Crystal	Space group	System	Functional	Result	measured
In3NbS4	I-43m	-	PBEsol	calculated smallest direct gap 1.708 eV	-
Mg2GeO4	Imma	P = 4 GPa	PBEsol	calculated smallest direct gap 3.107 eV	Mg2GeO4 (spinel, Fd-3m): optical gap 5.1 eV (film, spectroscopic ellipsometry)
Na2HgCl2Br2	C2	-	MVS	calculated smallest direct gap 3.386 eV	-
MgHg2Zn2S5	R3m	-	MGGAC	calculated smallest direct gap 1.687 eV	-
pyrite-type SiN2	-	under uniaxial strain of -2% in the [111] direction	GFN1-xTB (tight binding)	calculated smallest direct gap 6.974 eV	-
LiBeAs	P4/nmm	-	HSE03	calculated smallest direct gap 1.796 eV	-
Cd4SeTe3	Pm	(001) biaxial strain, ε = -1%	GLLB-SC	calculated smallest direct gap 1.073 eV	-
Cu2S	Pn-3m	-	HSE06	calculated smallest direct gap 2.796 eV	Cu2S (monoclinic low chalcocite, P21/c): smallest direct gap 1.28 eV (nanostructure, film, UV-visible reflectance)
Pb2SeTe	R-3m	(0001) biaxial strain, ε = +1.5%	HSE06	calculated smallest direct gap 0.991 eV; energy relative to the unstrained cell 3.016 meV/atom; mean in-plane stress, positive in tension 0.997 GPa	unstrained PbSe0.5Te0.5 (alloy, Fm-3m): band gap 0.3 eV (300 K, optical gap)
GeF4	I-43m	P = 2 GPa	r²SCAN+D3(BJ)	calculated smallest direct gap 6.622 eV	-
Ra2ZnF6	P-3m1	cell parameters taken from Ba2ZnF6	DD-PBE0	calculated smallest direct gap 10.49 eV	-
zinc blende BeO	-	P = 4 GPa	PBEsol	calculated smallest direct gap 7.658 eV	BeO (wurtzite, P63mc) at ambient pressure: band gap 10.6 eV